Calculated properties

Experimentally, CaGe2O5 (P1) has a volume of 11.28 Å³/atom (diffraction). With PBEsol, we obtain for orthorhombic CaGe2O5 (Pbam) a volume of 10.9 Å³/atom.
Calculations on monoclinic NbVSb4 (Cm) with PBEsol yield a volume of 21.2 Å³/atom.
When Bi2Se3 (R-3m) is measured, the volume is 28.38 Å³/atom (diffraction). Calculations on monoclinic bismuth(III) selenide (Bi2Se3) (C2/m) with r2SCAN+D3(BJ) yield a volume of 29.0 Å³/atom.
With PBEsol, we obtain for orthorhombic CrZn7Ir (Imm2) a volume of 13.6 Å³/atom.
Calculations on tetragonal Ti2HfIr2CoGa2 (P-4m2) with PET-OMat-S (machine-learned potential) yield a volume of 15.2 Å³/atom.
Calculations on Nb4Rh4As3P (Pm) with BEEF-vdW yield a volume of 15.4 Å³/atom.
With r²SCAN, we obtain for tetragonal TaRu5Si4 (P4/mmm) a volume of 13.0 Å³/atom.
With LDA, we obtain for Ti2MoGe6 (C222) a volume of 14.9 Å³/atom.
When BaS (Fm-3m) is measured, the volume is 32.58 Å³/atom (diffraction). Calculations on BaS (F-43m) with AM05 yield a volume of 42.7 Å³/atom.
Calculations on monoclinic Hg2SiGeS2 (Pc) with MS-B86bl yield a volume of 25.5 Å³/atom.
With HSE06, we obtain for tetragonal CaPb3Cu4As4F4 (I4mm) a volume of 18.0 Å³/atom.
Calculations on orthorhombic IrGe4 (Ccce) with PBEsol yield a volume of 17.1 Å³/atom.
With MACE-MPA-0 (machine-learned potential), we obtain for trigonal Mn2Rh3Sb (P-3m1) a volume of 15.2 Å³/atom.
Calculations on hexagonal Hf4SnC2Se (P-6m2) with PBEsol yield a volume of 16.2 Å³/atom.
Calculations on tetragonal Nb4Ir4Ga2BiSb (I-4) with HSE06 yield a volume of 19.0 Å³/atom.
With r²SCAN, we obtain for monoclinic Nb5In2 (C2/m) a volume of 19.0 Å³/atom.
With PBEsol, we obtain for orthorhombic K4Na2PSb (Amm2) a volume of 33.3 Å³/atom.
With r²SCAN, we obtain for monoclinic Ta3TiMo5 (Cm) a volume of 16.4 Å³/atom.
Calculations on tetragonal NbCo3Al2 (P4/mmm) with r²SCAN yield a volume of 12.1 Å³/atom.
With HSE06, we obtain for monoclinic NiAg2Ir4 (Cm) a volume of 14.3 Å³/atom.
Calculations on Sc2Zn2O5 (P-3m1) with SevenNet-l3i5 (machine-learned potential) yield a volume of 11.8 Å³/atom.
Calculations on Ag3Hg2In3Te2Se6 (P1) with PET-MAD-S 1.6 (machine-learned potential) yield a volume of 29.7 Å³/atom.
Calculations on HfZrCo2Ni2In2 (P-4m2) with PBEsol yield a volume of 14.9 Å³/atom.
Calculations on Cs2PdH2 (I4/mmm) with N12 yield a volume of 27.1 Å³/atom.
With r²SCAN, we obtain for Sr3Zn6Al3SiGe2 (C2) a volume of 19.9 Å³/atom.
With SevenNet-0+D3(BJ) (machine-learned potential), we obtain for orthorhombic Ba3MgGe2 (Ibam) a volume of 34.4 Å³/atom.
With r2SCAN+D3(BJ)-ATM, we obtain for Au5Cu (Cmmm) a volume of 16.5 Å³/atom.
Calculations on tetragonal NiAu2Zn3 (P4/mmm) with r²SCAN yield a volume of 14.3 Å³/atom.
With PBEsol, we obtain for monoclinic TiPt4Au4 (Cm) a volume of 15.8 Å³/atom.
Calculations on trigonal Sr3Al3Ge2NbO14 (P321) with SevenNet-0 (machine-learned potential) yield a volume of 13.6 Å³/atom.
With r2SCAN+D3(BJ)+SOC, we obtain for tetragonal LaYSb (P4/nmm) a volume of 30.9 Å³/atom.
Calculations on orthorhombic ZrCoSi (Pnma) with r2SCAN+rVV10 yield a volume of 14.5 Å³/atom.